Calculated properties

* LaFe4Sb12 [Im-3]: rVV10 a 9.296 Å; vs experiment: a = 9.139 Å (filled skutterudite)
* cubic perovskite CsCaCl3 [Pm-3m]: MS2 a 5.413 Å; vs experiment: a = 5.396 Å (perovskite)
* SnNb2C MAX phase: GGA-PBE a 3.264 Å, c-axis lattice parameter 13.913 Å; vs experiment: a = 3.243, c = 13.774 Å (293 K, powder XRD)
* iridarsenite (IrAs2): RPBE a 6.169 Å, length of lattice vector b 6.174 Å, c-axis lattice parameter 6.272 Å, angle between the a and c axes 112.94 °; vs experiment: a = 6.055, b = 6.072, c = 6.159 Å (powder, on the paper's own axes)
* PtSe2 [#164]: HSE (remark: it relaxed far from the starting structure) a 3.696 Å, c-axis lattice parameter 6.577 Å; vs experiment: a = 3.728, c = 5.081 Å (Cd(OH)2 type, 293 K, X-ray powder diffraction)
* SnCaSiO5 [#15]: GGA-PBE a 6.798 Å, length of lattice vector b 8.981 Å, c-axis lattice parameter 7.264 Å, angle between the a and c axes 113.69 °; vs experiment: a = 6.668 Å (X-ray diffraction, on the paper's own axes)
* chalcopyrite CdGeAs2: GGA-PBEsol a 5.945 Å, c-axis lattice parameter 11.302 Å; vs experiment: a = 5.943, c = 11.217 Å (chalcopyrite, 298 K)
* HoPO4 [I41/amd]: r2SCAN+rVV10 a 6.834 Å, c-axis lattice parameter 5.986 Å; vs experiment: a = 6.882, c = 6.025 Å (tetragonal)
* ilmenite TiNiO3: MS2 a 5.022 Å, c-axis lattice parameter 13.711 Å; vs experiment: a = 5.03, c = 13.784 Å (295 K, powder X-ray diffraction)
* AuTeI [#14]: vdW-DF2 a 7.668 Å, length of lattice vector b 8.162 Å, c-axis lattice parameter 7.645 Å, angle between the a and c axes 107.05 °; vs experiment: a = 7.313, b = 7.624, c = 7.255 Å (crystal structure determination, on the paper's own axes)
* half-Heusler PtYSb: HSE a 6.558 Å; vs experiment: a = 6.532 Å (powder)
* Rb4Ge(P2Se6)2 [Pca21]: revPBE+D3 a 14.015 Å, length of lattice vector b 7.170 Å, c-axis lattice parameter 24.081 Å; vs experiment: a = 14.188, b = 7.357, c = 24.291 Å (293 K, diffraction, on the paper's own axes)
* ZnNa2Ge2Se6 [#140]: revTPSS a 7.815 Å, c-axis lattice parameter 18.781 Å; vs experiment: a = 7.757, c = 18.734 Å (293 K, diffraction)
* La2O2Te [#139]: r2SCANh a 4.128 Å, c-axis lattice parameter 13.152 Å; vs experiment: a = 4.113, c = 13.08 Å (diffraction)
* AlB2-type HoB2: GGA-PBEsol a 3.257 Å, c-axis lattice parameter 3.796 Å; vs experiment: a = 3.281, c = 3.811 Å (hexagonal)
* SnZnLi2Se4 [#7]: RPBE a 6.895 Å, length of lattice vector b 7.246 Å, c-axis lattice parameter 10.999 Å, angle between the a and c axes 128.75 °; vs experiment: a = 6.685, b = 7.03 Å (single crystal, 296 K, single-crystal X-ray diffraction, on the paper's own axes)
* alpha-Zr [P63/mmc]: revPBE a 3.252 Å, c-axis lattice parameter 5.196 Å; vs experiment: a = 3.231, c = 5.146 Å (α, hexagonal)
* orthorhombic FeHoO3: DFT-LDA a 5.434 Å, length of lattice vector b 7.187 Å, c-axis lattice parameter 4.960 Å; vs experiment: a = 5.283, b = 5.591, c = 7.61 Å (orthorhombic GdFeO3-type perovskite, 300 K, Pbnm setting, powder XRD, on the paper's own axes)
* delafossite InCuO2: SCAN a 3.303 Å, c-axis lattice parameter 17.259 Å; vs experiment: a = 3.292, c = 17.388 Å (diffraction)
* VAgK2S4 [#70]: HSE a 5.841 Å, length of lattice vector b 13.173 Å, c-axis lattice parameter 22.537 Å; vs experiment: a = 5.807, b = 12.939, c = 22.296 Å (diffraction, on the paper's own axes)
* Lu5In3 [P63/mcm]: r2SCAN+rVV10 a 8.783 Å, c-axis lattice parameter 6.328 Å
* cubic Y2O3 [#206]: HSEsol a 10.511 Å; vs experiment: a = 10.607 Å (bixbyite)
* B6P [#166]: DFT-LDA a 5.928 Å, c-axis lattice parameter 11.695 Å; vs experiment: a = 5.984, c = 11.85 Å (rhombohedral)
* chalcopyrite GaAgSe2: SCAN a 5.981 Å, c-axis lattice parameter 11.047 Å; vs experiment: a = 5.985, c = 10.9 Å (chalcopyrite, 298 K)